formula; space group; system; measured; functional; remark; result
Nb1 Se8 W3; #187; +1% biaxial strain in the (0001) plane; -; GFN1-xTB (tight binding); -; "N(E) within ~0.4 eV of E_F 0.305 states/eV per atom; strain energy per atom 2.077 meV atom⁻¹; mean biaxial stress (tension positive) 1.727 GPa"
Ni2Cu3Al3; P4mm; at 15 GPa; -; DFT-PBEsol; -; V/N 11.3 Å³ per atom
Cr1 H3 K1; #221; -; -; LDA (VWN); -; maximum local spin moment 3.576 μB
PdAuSn8; C222; -; -; DFT-r2SCAN; doubtful: it includes the strain energy of another functional's geometry; E_f -0.06 eV atom⁻¹
scandium tantalate; #15; -; -; DFT-PBEsol; doubtful: it includes the strain energy of another functional's geometry; E_f -3.24 eV atom⁻¹
Ag3 O3 V1; #217; -; -; PBE+U; -; a 10.57 Å
Ge1 In2 O7 Si1; #8; -; -; MS2; -; calculated E_g^dir 2.929 eV
Pt; Fm-3m; -; plasma energy 5.15 eV (Drude fit by eye to infrared optical constants); DFT-PBE; -; "N(E) within ~0.2 eV of E_F 1.875 states/eV per atom; mean carrier speed at the Fermi energy 4.117 10⁵ m/s; Drude ħω_p (rms average over x, y and z) 8.463 eV; direction-averaged ρλ 3.600 10⁻¹⁶ Ω m²"
Au1 S2 Sb1; #12; at 1 GPa; -; PBE+D3; -; calculated bandgap energy 0.00 eV
magnesium silicon nitride; #156; -; -; DFT-r2SCAN; -; lowest Γ-point phonon frequency excluding acoustic modes (imaginary reported as negative) 219.1 1/cm
cubic potassium bismuthide; -; -; K3Bi (P63/mmc): volume 45.17 Å³/atom (diffraction); DFT-r2SCAN; -; V/N 39.3 Å³ per atom
Au1 Ni1; #12; -3% biaxial strain in the (100) plane; -; DFT-PBE; -; "N(E) within ~0.2 eV of E_F 1.184 states/eV per atom; spin polarisation near the Fermi level -63.90 %; maximum local spin moment 0.479 μB; strain energy per atom 26.27 meV atom⁻¹; mean biaxial stress (tension positive) -10.59 GPa"
α-lithium aluminate; #166; -; LiAlO2 (phase not stated): refractive index 1.606 (at 589 nm, along c); PBE+D3(BJ); -; "relative permittivity ε_r (electronic contribution, averaged over directions) 3.103; direction-averaged n(0) 1.762; refractive index difference n_e − n_o -0.059"
Pb1 S1 Sn1 Te1; #123; at 3 GPa; -; PW91; -; V/N 28.9 Å³ per atom
tantalum pentoxide; #25; -; Ta2O5 (β): formation enthalpy -489 kcal/mol (powder, 298.15 K, combustion bomb calorimetry); DFT-PBE; doubtful: it includes the strain energy of another functional's geometry; E_f -2.77 eV atom⁻¹
Mo1 Ru1 V2; #225; at 6 GPa; -; SCAN; -; N(E) within ~0.2 eV of E_F 0.391 states/eV per atom